crystal; space group; case; measured; functional; remark; result
InPtTm; P-62m, #189; -; -; r2SCAN; 4f levels left out; calculated E_gap 0.00 eV
crystal of CuInSe2 with zinc doping of 10^18.5 per cm³, thermally annealed at 400 °C following 750 °C growth at anion share 1 and copper share 1 under hydrogen at 10^−2 bar; -; -; -; r2SCAN; -; EA − EV 0.0386 eV
GaCuCl4; P-42c, #112; -; -; r2SCAN; -; "mass density 1.41 g/cm³; energy relative to competing phases 42 meV/atom; energy of cohesion 3.06 eV atom⁻¹"
thallous iodide; Cmcm, #63; Te-on-I substitution; -; the study of a defect (r2SCAN+rVV10, against HSE06's band edges, with one trapped carrier's self-interaction removed); -; defect formation energy at mid-gap under the most favorable growth conditions 0.32 eV
Mg4AsCl5; Cmmm; -; -; r2SCAN+rVV10; -; formation energy from the elements -1.79 eV atom⁻¹
SnRbBrCl2; Pnma, #62; -; -; HSE06; -; calculated direct band gap 3.77 eV
ZnPdSb2F16; P-1; -; -; r2SCAN+rVV10; -; cell volume per atom 14.0 Å³/atom
S-bridged dimer NC-Si-S-Si-F (ε = −2%); -; -; -; PBE; -; strain and crowding energy E_strain+crowding 0.86 eV per dimer
CrB-type IrTh(010) surface; -; -; -; RPBE; -; RPBE ΔE_ads(*C) 3.27 eV
Y2Ge3Cl12; P-3, #147; -; -; HSE06; -; calculated direct band gap 4.21 eV
ThMn2Si2; I4/mmm; -; -; PBE; -; "mass density 8.00 g/cm³; energy relative to competing phases -85 meV/atom; energy of cohesion 5.25 eV atom⁻¹; Fermi-level density of states 0.22 per eV per atom"
anhydrous lithium hydroxide; P42, #77; -; LiOH (P4/nmm): highest zone-centre phonon = 3678 cm⁻¹ (powder, infrared absorption); r2SCAN; -; "strongest IR peak position 461 cm⁻¹; band strength A of the most intense infrared absorption 374 km/mol per formula unit; total IR intensity per unit volume 45.30 km/mol per Å³; relative contribution of the strongest band to the total infrared intensity 34 %; highest zone-centre vibrational wavenumber excluding the longitudinal-optical (LO) shift 3729 cm⁻¹"
AlOs(001) surface; P4/nmm, #129; -; -; PBE; -; E_surf 1.69 J/m²
Rh2CaSi2(103) surface; I4/mmm, #139; -; -; r2SCAN; -; workfunction 3.96 eV
AgLiO; I4/mmm, #139; -; -; r2SCAN; -; electronic dielectric permittivity εel (r2SCAN meta-GGA) 5.14
Sr2LiNI2; P-3m1, #164; -; -; r2SCAN+rVV10; -; formation energy from the elements -1.35 eV atom⁻¹